First-principles data

compound; space group; case; functional; calculated minimum direct band gap [eV]; expt.
AlInGa2O6; P-3m1; -; GW (G0W0 from PBE); 3.580; -
GaS; R-3m; -3% uniaxial strain along [1-100]; HSE06@PBE; 2.503; GaS (3-layer polytype, R-3m): band gap = 2.55 eV (film, room-temperature photoluminescence)
Na3Cl2Br; I4/mmm; +3% (110) biaxial strain; r2SCAN+D3(BJ); 5.318; -
LiIO3; P6_3; -; GW (G0W0 from PBE); 5.225; -